Calculated properties

Formula & Symmetry & Case & experiment & Theory & Remark & Result \\
\hline
Hg4ZnS4Te & No. 82 & - & - & MACE-MPA-0 (machine-learned potential) & - & volume 27.2 Å³/atom \\
Ti2Rh2Co3Ni & Fmmm & +2.4% uniaxial strain along [001] & - & DFT (r2SCAN) & - & lowest optical phonon at the zone centre (negative if imaginary) 101.2 cm⁻¹ \\
monoclinic Cu2GeS3 & No. 9 & +0.75% biaxial strain in the (001) plane & unstrained Cu2GeS3 (Cc): band gap = 1.59 eV (exciton photoluminescence) & r²SCAN+D3(BJ)-ATM & - & theoretical band gap 0.44 eV \\
alpha-quartz GeO2 & - & -3% biaxial strain in the (0001) plane & - & r²SCAN+D3(BJ) & - & energy relative to the unstrained cell 6.110 meV/atom; mean in-plane stress, positive in tension -2.564 GPa \\
Ag3Ta & No. 187 & - & - & rMS-RPBEl & - & density of states within about 0.2 eV of the Fermi level 0.469 states/eV per atom; mean Fermi velocity 6.468 10⁵ m/s \\
InPt2Mg & No. 139 & - & - & DFT (r2SCAN) & - & volume 16.5 Å³/atom \\
PbSr2SiCl2 & No. 15 & - & - & r²SCAN+SOC & doubtful: it includes the strain energy of another functional's geometry & energy of mixing from Sr3SiCl2 and Pb3SiCl2 in the Immm structure -205.1 meV/atom \\
MgKPCl6 & No. 149 & +3.6% biaxial strain in the (10-10) plane, other dimensions held & - & DFT (PBEsol) & - & static permittivity 24.5 \\
MoZnN2 & No. 194 & - & - & SevenNet-0 (machine-learned potential) & - & elastic constant C44 87.57 GPa; Poisson's ratio (Hill average) 0.372; longitudinal speed of sound in a polycrystal 7.792 km/s; transverse speed of sound in a polycrystal 3.521 km/s; elastic Debye temperature 554.5 K \\
CV2 & No. 164 & -2.4% uniaxial strain along [11-20] & unstrained VC0.5 (alloy, orthorhombic, Pbcn): band gap = 0 eV (a metal, no gap) & HISS & - & theoretical band gap 0.00 eV \\
POBr & P4/nmm & - & - & HSE06+D3(BJ) & - & energy of formation -0.48 eV/atom \\
GeBi2Te4 & No. 166 & +1.5% uniaxial strain along [1-100] & - & GFN1-xTB (tight binding) & - & energy relative to the unstrained cell 0.813 meV/atom; uniaxial stress, positive in tension 0.600 GPa \\